CaAl₂P₂ (P6₃/mmc) / DFT-HSE06 / calculated band gap 0.87 eV
Sr4PdO6 (R-3c) / G0W0 with spin-orbit coupling / calculated band gap 3.71 eV
tetragonal barium metatitanate (P4mm) / DFT-HSE06 / calculated band gap 3.31 eV; vs lab value: band gap 3.3 eV (tetragonal)
Zn₃BeS₄ (R3m) / DFT-HSE06 / calculated band gap 3.83 eV
Ag₂GeTeSe₂ (Cmc2₁) / HSE06+D3 / calculated band gap 1.07 eV
WTc2Si (Fm-3m) / DFT-r2SCAN / calculated band gap 0.00 eV
Na₆ZnSn₂ (C2/m) / DFT-r2SCAN / calculated band gap 0.09 eV
LiSr3Tl (Cmcm) / DFT-r2SCAN / calculated band gap 0.00 eV
Zr₅C₄N (R-3m) / DFT-r2SCAN / calculated band gap 0.00 eV
Sr2SnO4 (Cmce) / DD-r2SCANH with spin-orbit coupling / calculated band gap 6.08 eV; vs lab value: optical gap 4.6 eV (roughly, at an unstated temperature, by optical absorption)
CaTiN2 (P4/nmm) / r2SCAN+rVV10 / calculated band gap 1.15 eV
Li2Mg3Si2 (R3m) / DFT-HSE06 / calculated band gap 0.38 eV
SrOsSi (P4/nmm) / optB86b-vdW / calculated band gap 0.00 eV
ZnAl₄As₄S (R3m) / DFT-HSE06 / calculated band gap 2.12 eV
orthorhombic lanthanum orthotantalate / DFT-HSE06 / calculated band gap 4.94 eV
Sc₂SeS₂ (Immm) / DFT-HSE06 / calculated band gap 2.07 eV